Computed values

Within DFT (LDA), NbW3S8 (space group Imm2) (-1% biaxial strain in the (010) plane) is found to have a DOS within ~0.4 eV of EF of 0.272 states/eV per atom. Within TPSS, PbTi2SnO6 (space group P4/mmm, #123) (P = 3 GPa) (remark: doubtful) is found to have an effective mass of electrons of 0.65 m0. ScCuS2 (space group P3m1, #156) (-1.6% uniaxial strain parallel to [0001]) was studied in DFT-PBEsol, where its εs equals 19.7. Within DFT-PBE, orthorhombic NiGe (space group Pnma) (-0.75% biaxial strain in the (001) plane) is found to have a distance from Ni to its farthest first-shell neighbor of 2.842 angstrom and a perpendicular strain ε⊥ along the (001) normal of 0.802 %. Within rev-vdW-DF2, Ge2In2O5 (space group P-3m1, #164) (cell parameters taken from Ge2Ga2O5) is found to have a calculated band gap Eg of 0.73 eV. Within LAK, Ta2MoN3 (space group P-6, #174) (remark: doubtful: it includes the strain energy of another functional's geometry) is found to have an enthalpy of formation of -0.89 eV per atom. Within DFT-PBEsol, K2PtC2 (space group P-3m1, #164) is found to have a mean atomic volume of 23.2 Å^3/atom. ordered Sn0.125Ge0.125Si0.75 (space group Cm, #8) (Cm-type order, 67% pairs of dissimilar atoms) was studied in DFT (LDA), where its mean atomic volume equals 21.3 Å^3/atom. CdHg3Zn2Te6 (space group P3m1) was studied in DFT-PBEsol, where its calculated band gap Eg equals 0.00 eV. Na2SiO3 (space group Cmc21) (-1.2% biaxial strain in the (010) plane) was studied in GLLB-SC, where its effective mass of electrons equals 0.54 m0. Within DFT-PBE, Mn2ZrPbO6 (space group R3) is found to have a net magnetization of 0.20 μB/atom. FeCoNi (space group P3m1) (-1.5% uniaxial strain along [0001]) was studied in MEAM (force field), where its mean atomic volume equals 11.2 Å^3/atom. MnNbP2 (space group P-3m1, #164) was studied in PW91 (remark: doubtful: it includes the strain energy of another functional's geometry), where its enthalpy of formation equals -0.73 eV per atom. Within DFT (LDA), InAlO3 (space group R-3c) is found to have an effective mass of electrons of 0.28 m0. gray antimony (Sb) (+2% uniaxial strain parallel to [11-20]) was studied in DFT-PBEsol, where its lowest zone-center optical phonon frequency (negative if imaginary) equals 72.58 cm^-1. Within PET-OMat-S (machine-learned potential), HfNbC2 (space group P-6m2, #187) (remark: without LO-TO splitting) is found to have an ω_max(Γ) of 649 cm^-1. Within vdW-DF-C09, VP2 (space group C2/m, #12) (remark: doubtful) is found to have a DOS within ~0.2 eV of EF of 0.156 states/eV per atom. Within DFT-PBEsol, Sn2SSe (space group R-3m) is found to have a ρ_calc of 5.798 g cm⁻³, a mean NN distance of 2.902 angstrom, a unit-cell parameter a of 4.136 angstrom, a cell parameter along the c axis of 20.21 angstrom and a mean Sn-site bond distance (CN = 6) of 2.923 angstrom. Fe7Co (space group C2/m) was studied in DFT-PBE, where its net magnetization equals 2.30 μB/atom. Within DFT-PBEsol, MoReS6 (space group P4/m, #83) (P = 2 GPa) is found to have a unit-cell parameter a of 5.922 angstrom, a cell parameter along the c axis of 4.542 angstrom, a ρ_calc of 4.947 g cm⁻³, a mean NN distance of 2.184 angstrom, a minimum first-shell distance around Mo of 2.271 angstrom and a distance from Mo to its farthest first-shell neighbor of 2.339 angstrom. Co (space group Fm-3m) (at 10 GPa) was studied in DFT (r2SCAN), where its net magnetization equals 1.80 μB/atom. When Co (fcc, Fm-3m) at ambient pressure is measured, the saturation moment per atom is 1.7 μB (approximate value). rock salt AlN was studied in DFT-PBE, where its calculated band gap Eg equals 4.42 eV. In experiments on AlN (2H, P63mc), the band gap is 6.05 eV (direct). rock salt InN (space group Fm-3m, #225) (cell parameters taken from HfN) was studied in DFT-PBE (remark: without LO-TO splitting), where its ω_max(Γ) equals 348 cm^-1. Experiment gives InN (F-43m) a highest zone-centre phonon of 457 cm⁻¹ (film, Raman scattering). Within DFT-PBE, RbLiS (space group P63/mmc) (on the lattice of KLiS) is found to have a G_VRH of 22.55 GPa, a Hill-averaged Young's modulus of 56.45 GPa, a second-order elastic constant C11 of 70.02 GPa, a second-order elastic constant C12 of 21.34 GPa and a second-order elastic constant C13 of 26.21 GPa.